First-principles data

compound  symmetry  system  experiment  method  remark  result
ordered Cd0.5Mg0.5Te  P3m1  -  -  PBEsol  -  average electron effective mass 0.11 m_0
NbWSSe3  P3m1  +1% biaxial strain in the (0001) plane  -  PBE+D3(BJ)  -  mean density of states in a window of roughly ±0.2 eV centred on EF 0.496 states/eV per atom; E_strained − E_unstrained 2.501 meV atom⁻¹; average of the two in-plane principal stresses (tension taken as positive) 2.172 GPa
Fe3Ni3Si2  Pmmm  -  -  PBE  -  a-axis length 3.447 Å; lattice parameter b 3.640 Å; unit-cell edge length c 7.113 Å; ρ_calc 7.438 g/cc; avg. NN distance rNN 2.467 Å; shortest Fe–X distance (X in the first shell) 2.458 Å
high quartz (silicon(IV) oxide)  -  -  -  PBEsol  doubtful  directionally averaged hole effective mass (harmonic mean) 2.769 m_0
K2NaGaP2  Ibam  +1.5% uniaxial strain along [010]  unstrained K2NaGaP2 (Ibam): volume = 25.56 Å³/atom (diffraction)  PBE  -  V/N 26.2 Å3/atom
WMo2  Fmmm  +1.5% biaxial strain in the (001) plane, other dimensions held  -  SevenNet-l3i5 (machine-learned potential)  without LO-TO splitting  highest phonon wavenumber at q = 0 (without LO–TO splitting) 208 1/cm
ScPb2NbO6  Pmm2  -1% biaxial strain in the (010) plane  -  MACE-MPA-0 (machine-learned potential)  -  V/N 14.3 Å3/atom
Fe3NiB2  Fmm2  -  -  MACE-MPA-0 (machine-learned potential)  -  polycrystalline shear modulus in the Voigt-Reuss-Hill approximation 128.0 GPa; Young's modulus (Voigt–Reuss–Hill average) 322.5 GPa; ν (Hill average) 0.260; polycrystalline longitudinal elastic wave velocity vl 7.181 km/s; shear sound speed (polycrystalline) 4.090 km/s; elastic-constant Debye temperature TD 651.5 K